DFT results

Crystal  Symmetry  Method  Remark  net magnetization [μ_B/atom]  experiment
CsRbO  R3m, no. 160  hybrid DFT (HSE06)  -  0.00  -
Rb$_2$NaIO$_5$  I4mm, no. 107  DFT-PBE  -  0.00  -
Ba$_3$Fe$_2$O$_7$  P2$_1$/m, no. 11  r2SCAN+U  -  0.00  -
GaMo$_4$S$_8$  R3m, no. 160  DFT-PBE  -  0.08  -
VPd3  Pm-3m  DFT (r2SCAN)  -  0.00  -
NiAs-type VTe  -  DFT (r2SCAN)  -  0.00  -
MgNi2B2  I4/mmm  DFT (r2SCAN)  -  0.00  -
Ra$_2$TiPoO$_6$  I4mm, no. 107  r2SCANh  -  0.00  -
CsMn2Be2As3  P4mm  r2SCAN+rVV10  -  0.00  -
Pd(BF$_4$)F$_3$  P2/c, no. 13  DFT (r2SCAN)  the magnetic order is undecided  0.06  -
SrNiSn$_3$  I4mm, no. 107  DFT (r2SCAN)  -  0.00  -
U2Ni3Si  P63/mmc  DFT-PBEsol  -  0.42  -
BeSiN$_2$  P3m1, no. 156  DFT-PBE  -  0.00  -
LiMgAlH6  R3  DFT (r2SCAN)  -  0.00  -
LuNi4GeB  F-43m  DFT (r2SCAN)  -  0.00  -
HoAgSe$_2$  I4$_1$md, no. 109  DFT (r2SCAN)  4f moments left out  0.00  -
GdPdCd  P-62m, no. 189  DFT-PBE  -  0.00  net moment 2.43 μB/atom (give or take 0.1, in a field of 5 T, at 4.2 K, by magnetisation measurements)
CaAu$_2$O$_3$  Pccm, no. 49  DFT (r2SCAN)  -  0.00  -
wurtz-stannite AgCd$_2$GaS$_4$  -  r2SCAN+rVV10  -  0.00  -
MoSiO$_5$  P4/nmm, no. 129  DFT (r2SCAN)  -  0.00  -
PdBr2  C2/m  r2SCAN+rVV10  -  0.00  -
AgFe$_2$O$_4$  R3m, no. 160  DFT (r2SCAN)  -  0.85  -
V$_5$Ge$_2$Si  I4/mcm, no. 140  DFT (r2SCAN)  -  0.00  -
Bi$_2$SiO$_5$  P-1, no. 2  DFT (r2SCAN)  -  0.00  -